Simulation summary

Q: What does QSGW with the vertex give for BiMgK [P4/nmm]?
A: The Eg (QSGW with vertex corrections) is 1.41 eV and the minimum vertical gap Eg,dir at the vertex-corrected QSGW level is 1.41 eV.
Experiment gives it a band gap of 0.02 eV (single crystal, 5.2 K, scanning tunnelling spectroscopy).

Q: What does QSGW with the vertex give for Ba3SrTe2Se2 [R-3m]?
A: The Eg (QSGW with vertex corrections) is 3.17 eV and the minimum vertical gap Eg,dir at the vertex-corrected QSGW level is 3.57 eV.

Q: What does QSGW with the vertex give for Zn3WN4 [Pmn21]?
A: The Eg (QSGW with vertex corrections) is 4.26 eV and the minimum vertical gap Eg,dir at the vertex-corrected QSGW level is 4.48 eV.
In experiments on it, the band gap is 4.0 eV (powder, diffuse reflectance).

Task: estimate the QSGW with the vertex result for ordered In0.5Al0.5Sb [I-42d].
Answer: Eg (QSGW with vertex corrections) 1.46 eV and minimum vertical gap Eg,dir at the vertex-corrected QSGW level 1.46 eV